When cubic K2Sn2O3 is calculated with DFT (r2SCAN), the hydrogenic donor ionization energy ED is 242.1 meV, the orbit radius of a donor electron in the hydrogenic model is 3.4 angstrom and the static permittivity εs in the screened Coulomb potential of a point charge is 8.8.

When hexagonal V64RhAl31C32 (P-6m2, hexagonal) is calculated with DFT (r2SCAN), the enthalpy of formation is -0.6 eV per atom.

When Sr5Si2N6 (C2/c) is calculated with DFT (r2SCAN), the magnetic moment per atom is 0.0 μB/atom.

We ran hybrid DFT (HSE06) on tetragonal BaNd2S4 (I-42d, tetragonal) (remark: 4f levels left out) and found that its calculated bandgap energy is 2.8 eV.

We ran PET-MAD on the cubic GaCr4S8 (100) surface (F-43m, cubic) and found that its E_ads(CH4, molecular) (MLIP energies and geometries) is -0.18 eV.

When orthorhombic Mn3Ir5 (Cmmm, orthorhombic) is calculated with DFT (r2SCAN), the equilibrium crystal shape (ECS) elongation is 1.012, the flatness of the Wulff construction is 1.01, the area-weighted mean surface energy from the Wulff construction is 2.38 J m⁻², the E_form (5 nm NP) is -0.058 eV per atom and the equilibrium crystal shape (ECS) sphericity Ψ is 0.92.

We ran DFT (r2SCAN) on the triclinic CaNbO4 (011) surface (P-1, triclinic) (remark: may be polar) and found that its surface formation energy is 0.9 J m⁻².

We ran DFT (r2SCAN) on the NiAs-type chromium antimonide (10-10) surface and found that its surface formation energy is 1.1 J m⁻².

When LaCrO3 (Pnma) is calculated with r2SCAN+U, the maximum on-site magnetic moment is 2.37 μ_B, the Js is 0.00 T and the magnetic energy difference ΔE = E_other − EFM (lowest-energy other order) is -63 meV per magnetic atom. Measurements on it find an ordered moment of 2.8 μB (powder, for Cr, neutron diffraction).

We ran r2SCAN+rVV10 on rhombohedral Zr2B (R-3m, rhombohedral) and found that its bulk modulus B0 is 127 GPa.

When Zr2O (Pbcn) is calculated with DFT (r2SCAN), the magnetic moment per atom is 0.0 μB/atom.

We ran r2SCAN+rVV10 on tetragonal silver antimony telluride (P4/mmm, tetragonal) and found that its volume per atom is 28 Å3/atom. In experiments on it, the volume is 27.91 Å³/atom (293 K, diffraction).

When the tetragonal niobium phosphide (110) surface (I41md, tetragonal) is calculated with DFT (PBEsol), the surface formation energy is 2.5 J m⁻².

When InGaS3 (Cmc21) is calculated with r2SCAN+rVV10, the bulk modulus B0 is 40 GPa.

We ran DFT (r2SCAN) on monoclinic CsSbO2 (C2/c, monoclinic) and found that its magnetic moment per atom is 0.0 μB/atom.

When the (221) surface of NdPt3 (Pm-3m) is calculated with DFT (r2SCAN), the surface formation energy is 1.3 J m⁻².

When the orthorhombic Sr2IrSi (301) surface (Pnma, orthorhombic) is calculated with DFT (r2SCAN), the surface formation energy is 0.6 J m⁻².

When orthorhombic La4Ni3Ge (Pmm2, orthorhombic) is calculated with DFT (r2SCAN), the volume per atom is 24 Å3/atom.

When rhombohedral ordered Cd0.8Zn0.2O (R3m, rhombohedral) is calculated with r2SCAN+rVV10, the enthalpy of formation is -1.2 eV per atom.

We ran HSEsol on triclinic Ba7CaAs16S32 (P1, triclinic) and found that its magnetic moment per atom is 0.0 μB/atom.

We ran DFT (r2SCAN) on orthorhombic Ti2TaSi6 (C222, orthorhombic) and found that its magnetic moment per atom is 0.0 μB/atom.

When orthorhombic chromium(III) oxychloride (Pmmn, orthorhombic) is calculated with r2SCAN+U+rVV10, the enthalpy of formation is -1.9 eV per atom. As measured, it has a formation enthalpy of -139 kcal/mol.

We ran r2SCAN+rVV10 on the tetragonal TiTa4Nb4 (110) surface (I4/mmm, tetragonal) and found that its work function Φ is 4.8 eV.

We ran DFT (r2SCAN) on tetragonal BaNdMn2O5 (P4/mmm, tetragonal) and found that its volume per atom is 13 Å3/atom.